Simulation summary

rhombohedral lanthanum iron oxide (biaxially strained by +2.4% in the (0001) plane, cell otherwise fixed) was studied in r2SCAN+rVV10, where its maximum local spin moment equals 4.084 μB, its energy relative to the unstrained structure equals 16.83 meV/atom and its half-trace of the in-plane stress tensor (compression negative) equals 9.355 GPa. Measurements on unstrained LaFeO3 (orthorhombic perovskite, Pnma) find an ordered moment of 4.6 μB (for Fe).